First-principles data

crystal; symmetry; case; observed; method; remark; result
scheelite-type MoCaO₄; #88; K dopant on a Ca site, 1-in-4 replacement; -; HSE06; -; substitution energy 6.25 eV
Mg-Zn-Al compound Mg₂Zn₂Al; -; (100) surface slab, roughly 13 angstroms thick, using the ordered phase's crystallographic axes; -; HSE06; -; work function φ 3.74 eV
hafnium zirconium sulfide (HfZr₃S₈); #166; 2D slab, layer count 2; -; TASK; -; calculated bandgap energy 1.90 eV
In₃Se₂S; #12; Ga dopant on an In site (site 3 of 3), 1-in-18 replacement; -; HSE06+D3(BJ); -; "calculated largest spacing between adjacent energy levels near the Fermi level 1.878 eV; calculated highest occupied to lowest unoccupied eigenvalue gap 1.878 eV"
MoWSe₂Te₂; #25; I dopant on a Te site (next to 3 W), 1-in-8 replacement; -; r2SCAN+D3(BJ); -; substitution energy 0.98 eV
lithium iridium oxide (Li₃IrO₄); #2; -; -; r2SCAN; -; "cell parameter a 3.056 Å; b 4.985 Å; lattice parameter c 5.056 Å"
In₂Cs₂As₂S; -; (110) surface slab, ≈12-Å-thick layer with the outermost Cs substituted by Rb, indices in the ordered crystal's lattice basis; -; HSE12; -; ionization potential 4.06 eV
TeO2; P212121; Ni substituting for Te, 12.5% Ni; undoped TeO2 (P41212): band gap = 3.58 eV (powder, 295 K, diffuse reflectance); HSE06; -; "calculated largest spacing between adjacent energy levels near the Fermi level 2.874 eV; calculated highest occupied to lowest unoccupied eigenvalue gap 2.874 eV; total spin magnetic moment of the cell 2 Bohr magnetons; maximum spin magnetic moment on a single atom 1.737 Bohr magnetons"
Sc-Sn compound Sc₃Sn; #221; -; -; PBEsol; -; "ν (Hill average) 0.293; longitudinal acoustic velocity (polycrystalline average) 4.898 km s⁻¹; transverse sound velocity vt of the polycrystalline aggregate 2.650 km s⁻¹; θD from elastic constants 314.4 K"
Cr-Rh compound CrRh₅; #65; (010) face, 11.2-Å-thick slab; -; r2SCAN+rVV10; -; magnetization M 0.21 μB/atom
CoNiCu3; R3m; (11-20) surface, 6.2 Å film; -; HSE06; -; "mean density of states in a window of roughly ±0.2 eV centred on EF 0.236 states/eV per atom; spin polarization around the Fermi energy -1.38 %; maximum spin magnetic moment on a single atom 2.090 Bohr magnetons"
Ga2AlSb3; Pmm2; neutral Al-on-Ga antisite (site 2 of 3), 24-atom cell, from the pure elements; -; LDA; doubtful: it includes the strain energy of another functional's geometry; E_f -0.10 eV
NbAlCN (11-20); #156; 8.1-Å-thick slab; -; r2SCAN; -; surface energy σ 1.58 J m⁻²
RbAuTe; P63/mmc; (11-20) surface, 4.7 Å film; -; r2SCAN; -; surface energy σ 0.16 J m⁻²
SnPtO4; C2/m; -; -; rVV10; -; lowest zone-center optical phonon frequency (negative if imaginary) 106.0 cm-1
Pd-Ag-Sn compound Pd₂AgSn₂; #164; -; -; PBEsol+DMFT; -; calculated bandgap energy 0.00 eV